Dy₃AgC [Pm3̄m] / r2SCAN+rVV10 / volume 22.9 Å³/atom
TaBeB₂ [Cmcm] / r2SCAN / density 10.02 g/cm³ / cohesive energy 6.56 eV/atom / states at Fermi level 0.27 per eV per atom
SeAtI [Cm] / r2SCAN+rVV10 / formation energy 0.09 eV/atom
YPtZn2 [Pmma] / r2SCAN / density 9.71 g/cm³ / energy above competing phases 111 meV/atom / cohesive energy 3.89 eV/atom / states at Fermi level 0.46 per eV per atom
RbNdSe₂ [R3̄m] / PBE / formation energy -1.74 eV/atom
KCr₂F₇ [Imma] / r2SCAN+U / largest atomic moment 2.40 μB / magnetisation 0.00 T / lead of parallel spins over the best other order -7 meV per magnetic atom
ScTaOs2 [Fm-3m] / r2SCAN / volume 16.1 Å³/atom
K₂MnTiBr₆ [Pmc2₁] / r2SCAN+U+rVV10 / volume 29.9 Å³/atom
Sr₂Cu₈Ga₉ [R3̄m] / r2SCAN / net magnetic moment 0.00 μB/atom
AgAl₃Te₅ [P4̄] / r2SCAN+rVV10 / density 4.97 g/cm³ / energy above competing phases 101 meV/atom / cohesive energy 3.36 eV/atom
Ge [P3m1] / r2SCAN / volume 22.8 Å³/atom; vs lab value: Ge (Fd-3m): volume = 22.64 Å³/atom (298 K, diffraction)
CrThS₃ [P2₁/m] / r2SCAN / density 6.05 g/cm³ / energy above competing phases 26 meV/atom / cohesive energy 5.39 eV/atom
Cs₂NiCl₅ [P4/mmm] / r2SCAN / largest atomic moment 0.80 μB / magnetisation 0.00 T
GeSiP2 [R3m] / r2SCAN / calculated band gap 0.77 eV
Ba₂PdUO₆ [Fm3̄m] / r2SCAN+U / volume 15.5 Å³/atom
CoNi₅Ga [Cm] / r2SCAN / density 9.19 g/cm³ / energy above competing phases 52 meV/atom / cohesive energy 4.52 eV/atom / states at Fermi level 1.10 per eV per atom
BaMnBeAs₂ [P4/nmm] / r2SCAN+rVV10 / largest atomic moment 3.80 μB / magnetisation 0.00 T / lead of parallel spins over the best other order -504 meV per magnetic atom
Na₄SO₅ [C2/c] / r2SCAN / net magnetic moment 0.00 μB/atom
PbCrO₃ [Pm3̄m] / r2SCAN / density 8.95 g/cm³ / energy above competing phases 131 meV/atom / cohesive energy 4.70 eV/atom / states at Fermi level 0.59 per eV per atom
Mo2Ir2PtB5 [Imm2] / r2SCAN / calculated band gap 0.00 eV
Cr₂TaNbO₈ [Imm2] / r2SCAN / density 6.44 g/cm³ / energy above competing phases 4 meV/atom / cohesive energy 6.44 eV/atom
CsSbSe₂ [C2/c] / HSE06 / calculated band gap 2.19 eV
Rb₃Au₃Sb₂ [R3̄m] / DD-r2SCANH with spin-orbit coupling / excess of the least direct gap over the band gap by DD-r2SCANH 0.18 eV
BaS₃ [P2₁2₁2] / r2SCAN+rVV10 / formation energy -1.26 eV/atom
Gd2S3-type Sc₂O₃ [Pnma] / r2SCAN / density 4.44 g/cm³ / energy above competing phases 151 meV/atom / cohesive energy 7.02 eV/atom; vs lab value: Sc2O3 (Ia-3): density = 3.9 g/cm³, cohesive energy = 7.03 eV per atom (with the zero-point motion left in, extrapolated to 0 K, from enthalpies of formation and atomisation)
CeSi₂ [P6/mmm] / r2SCAN / formation energy -0.67 eV/atom; vs lab value: CeSi2 (I41/amd): formation enthalpy = -50 kcal/mol (298 K)
RuBe₂ [P6̄2m] / r2SCAN / formation energy 0.02 eV/atom
Na₂CoSi₄O₁₀ [P1̄] / r2SCAN+U / volume 12.8 Å³/atom
BaCd(N₃)₄ [I4̄2m] / DD-r2SCANH with spin-orbit coupling / calculated band gap 7.23 eV
ZrMnSi [Pnma] / r2SCAN / volume 16.2 Å³/atom
LiVTe₂ [C2/m] / r2SCAN / largest atomic moment 2.14 μB / magnetisation 0.25 T / size of the spin polarisation at Fermi level 82 % / lead of parallel spins over the best other order 8 meV per magnetic atom
Ca₃La₂Sb₃As [P6₃/mcm] / r2SCAN / density 4.85 g/cm³ / energy above competing phases 132 meV/atom / cohesive energy 4.04 eV/atom / states at Fermi level 0.01 per eV per atom